formula  symmetry  system  method  remark  result  expt.
NaNCO  R3m  +2% (0001) biaxial strain, out-of-plane dimension fixed  PBEsol  -  effective mass of electrons 0.66 mₑ  -
rock-salt NaBr  Fm-3m  -  PBEsol  -  K0 22 GPa  bulk modulus 19.9 GPa (rocksalt, 293 K)
YLi₂B₂C  I4/mmm  -  PET-OMat-S (machine-learned potential)  -  G_VRH 38.13 GPa; Hill Young's modulus EH 98.78 GPa; elastic constant C11 139.0 GPa; elastic constant C12 113.6 GPa; elastic constant C13 12.07 GPa; elastic constant C33 177.0 GPa  -
Y₃Mg₂Tl  P3̄m1  -  LDA  -  K0 56 GPa  -
B2 TaMo  -  at the lattice parameters of WMo  AM05  doubtful  mean magnitude of the group velocity on the Fermi surface 8.933 10⁵ m/s  -
InAlP2  P-4m2  -  PBEsol  -  lowest ω_opt(Γ) (< 0 if imaginary) 58.08 cm^-1; average κL at 300 K 25.09 W/(m K); lattice thermal conductivity perpendicular to the c axis at 300 K 29.61 W/(m K); lattice contribution to the c-axis thermal conductivity at 300 K 16.06 W/(m K); isotropic average of the lattice thermal conductivity tensor at 300 K in the absence of isotopic disorder 25.14 W/(m K)  -
stishovite (SiO₂)  P4₂/mnm  -1.2% uniaxial deformation along [110]  BKS (force field)  -  volume per atom 7.6 Å³ per atom  unstrained SiO2 (P42/mnm): volume 7.75 Å³/atom (diffraction)
GaAlBAs₃  P3m1  +1% equibiaxial strain in (112̄0)  PBEsol  -  (112̄0) out-of-plane strain -0.557 %  -
InN  -  +2.4% equibiaxial strain in (0001)  PBEsol  -  elastic constant C44 52.18 GPa; E(ε) − E(0) 12.73 meV per atom; mean in-plane stress σ∥ (positive = tensile) 5.577 GPa; Poisson's ratio (Voigt–Reuss–Hill average) 0.300; polycrystalline P-wave velocity 5.302 km s⁻¹; vt (polycrystal) 2.832 km s⁻¹  InN (P63mc): C44 55 GPa (film, grazing-incidence inelastic x-ray scattering)
BeZnS₂  P4̄m2  -2.4% uniaxial deformation along [001]  PBEsol  -  avg. transverse strain εT 0.873 %  -
KF  Fm-3m  at 15 GPa  AM05  -  volume per atom 14.9 Å³ per atom  KF (Fm-3m) at ambient pressure: volume 19.11 Å³/atom (diffraction)
ZrTa2C3  I4/mmm  -  PET-OMat-S (machine-learned potential)  -  volume per atom 11.8 Å³ per atom  -
ScAu  R3̄m  -  PBEsol  -  K0 117 GPa  -
MgPbSnSe₃  P3m1  -  LAK  -  hole effective mass (harmonic mean over directions) 0.215 mₑ  -
rock-salt CdO  -  +0.8% uniaxial deformation along [111]  r2SCAN  -  volume per atom 13.1 Å³ per atom  unstrained CdO (Fm-3m): volume 12.94 Å³/atom (diffraction)
KTaO3  Pm-3m  -3% uniaxial strain along [001]  PBEsol  -  E(ε) − E(0) 17.57 meV per atom; uniaxial stress σ (positive in tension) -15.15 GPa  -
L11 PtCu  R3̄m  P = 10 GPa  PBEsol  -  electrical resistivity at 300 K 2.8 μΩ cm  -
Zr₂CN  P4/mmm  (1+1) SL  r2SCAN  -  ρλ product along [001] 10.86 10⁻¹⁶ Ω m²  -
AlCu  P4/mmm  -  PBEsol  -  volumetric mass density 5.766 g/cm3; average nearest-neighbour interatomic distance 2.578 Å; average distance from Cu to its 12 nearest neighbors 2.664 Å; average distance from Al to its 12 nearest neighbors 2.664 Å  AlCu (body-centered orthorhombic): density 5.13 g/cm³
α-Ti  P6₃/mmc  +1.6% (0001) biaxial strain, out-of-plane dimension fixed  PBEsol  -  lowest ω_opt(Γ) (< 0 if imaginary) 131.8 cm^-1  -
Ru₄AlSi₃  Im3̄m  -  PET-OMAD-S (machine-learned potential)  -  K0 237 GPa  -
InAlN₂  R3m  +3% equibiaxial strain in (0001)  PBE  -  hole effective mass (harmonic mean over directions) 0.315 mₑ  -
AgCuAl  F4̄3m  -  EAM (force field)  -  volume per atom 17.5 Å³ per atom  -
Cd₂TeS  Cm  -  PET-OMAD-S (machine-learned potential)  -  formation energy per atom -0.47 eV/atom  -
Al2AsSb  P-4m2  -  PBEsol  -  lowest ω_opt(Γ) (< 0 if imaginary) 74.43 cm^-1  -
Rb₃KF₄  Pm3̄m  -  PBEsol  doubtful  hole effective mass (harmonic mean over directions) 2.507 mₑ  -
Nb₄CN₂  I4/mmm  -  PBEsol  -  density of electronic states g(E) within roughly 0.2 eV on either side of the Fermi level 0.473 states/eV per atom; G_VRH 159.3 GPa; Hill Young's modulus EH 403.1 GPa; elastic constant C11 629.4 GPa; elastic constant C12 109.5 GPa; elastic constant C13 135.7 GPa  -
NaCl-type SnSb  -  -  r2SCAN  -  density of electronic states g(E) within roughly 0.2 eV on either side of the Fermi level 0.385 states/eV per atom; mean magnitude of the group velocity on the Fermi surface 14.46 10⁵ m/s; G_VRH 30.56 GPa; Hill Young's modulus EH 77.86 GPa; elastic constant C11 131.7 GPa; elastic constant C12 20.25 GPa  -
NbAgCuAl  P4mm  -  r2SCAN  -  phonon-limited basal-plane resistivity at 300 K 9.185 μΩ cm; phonon-limited electrical resistivity ρc at 300 K 15.78 μΩ cm; conduction-electron mean free path at 300 K 14.45 nm  -
Al3BN2P2  P-4m2  -  LDA  without LO-TO splitting  highest-frequency Γ mode without LO–TO splitting 734 cm^-1  -
BaMg₂Sb₂  P3̄m1  +0.8% equibiaxial strain in (0001)  PBE+D3  -  E(ε) − E(0) 1.077 meV per atom; mean in-plane stress σ∥ (positive = tensile) 0.657 GPa  -
GaN  -  -3% equibiaxial strain in (0001)  GFN1-xTB (tight binding)  -  E(ε) − E(0) 16.62 meV per atom; mean in-plane stress σ∥ (positive = tensile) -7.158 GPa  -